NiMnTaTi (F-43m, No. 216), (001) plane strained biaxially by -0.5% by DFT-HSE06 (remark: without LO-TO splitting) => highest-frequency Γ mode without LO–TO splitting 269 1/cm
Zn$_2$MnBa$_2$As$_2$O$_2$ (I4/mmm, No. 139), (001) plane strained biaxially by -0.5% by DFT-PBEsol (remark: without LO-TO splitting) => highest-frequency Γ mode without LO–TO splitting 385 1/cm
LaAgMgGa4 (P4/mmm) by HSE12s (remark: without LO-TO splitting) => highest-frequency Γ mode without LO–TO splitting 227 1/cm
Sn$_2$BaO$_3$ (C2/c, No. 15) by PET-OMat-S (machine-learned potential) (remark: without LO-TO splitting) => highest-frequency Γ mode without LO–TO splitting 565 1/cm
CrVO4-type indium orthovanadate, strained +2.25% in shear between [010] and [001] by DFT-r2SCAN (remark: without LO-TO splitting) => highest-frequency Γ mode without LO–TO splitting 943 1/cm; vs experiment: unstrained InVO4 (Cmcm): highest zone-centre phonon 918 cm⁻¹ (Raman)
NaKTeBr$_6$ (P312, No. 149), [11-20] axis strained uniaxially by +0.5% by DFT-PBEsol (remark: without LO-TO splitting) => highest-frequency Γ mode without LO–TO splitting 198 1/cm
ZnSc$_2$ (Cmcm, No. 63) by DFT-r2SCAN (remark: without LO-TO splitting) => highest-frequency Γ mode without LO–TO splitting 270 1/cm
Zn8S6SeTe (R3m) by DFT-PBEsol (remark: without LO-TO splitting) => highest-frequency Γ mode without LO–TO splitting 331 1/cm
Ca$_2$SrBaO$_2$Te$_2$ (P3m1, No. 156) by DFT-PBEsol (remark: without LO-TO splitting) => highest-frequency Γ mode without LO–TO splitting 543 1/cm
In$_4$CuAu (P4/mmm, No. 123) by PET-MAD-S 1.6 (machine-learned potential) (remark: without LO-TO splitting) => highest-frequency Γ mode without LO–TO splitting 152 1/cm
PtTiS$_2$Se$_2$ (P-3m1, No. 164), 6 GPa by rev-vdW-DF2 (remark: without LO-TO splitting) => highest-frequency Γ mode without LO–TO splitting 362 1/cm
rocksalt potassium fluoride by DFT-r2SCAN (remark: without LO-TO splitting) => highest-frequency Γ mode without LO–TO splitting 197 1/cm; vs experiment: highest zone-centre phonon 185.8 cm⁻¹